## CaMg₂Sb₂ (P3̄m1, trigonal), +1% biaxial strain in the (0001) plane
PBEsol results
lowest zone-centre optic mode frequency (negative when imaginary): 76.15 cm⁻¹
isotropic average of the lattice thermal conductivity tensor at 300 K: 4.677 W/m-K
κL (⊥ c, 300 K): 4.739 W/m-K
c-axis lattice thermal conductivity at 300 K: 4.554 W/m-K
Tr(κL)/3 at 300 K with zero isotopic mass variance: 4.729 W/m-K
expt.: unstrained CaMg2Sb2 (P-3m1): thermal conductivity = 4.55 W/(m K) (polycrystal, 295 K, laser flash)

## tetraarsenic triselenide (Pnma, orthorhombic)
PET-OMat-S+D3(BJ) (machine-learned potential) results
lowest zone-centre optic mode frequency (negative when imaginary): 25.98 cm⁻¹

## Rh₃Cu₆InSn₂ (C2/m, monoclinic)
r2SCAN results
lowest zone-centre optic mode frequency (negative when imaginary): 72.66 cm⁻¹

## Au3Cu (Pm-3m), -4.5% uniaxial strain along [111]
HSE06 results
lowest zone-centre optic mode frequency (negative when imaginary): 76.48 cm⁻¹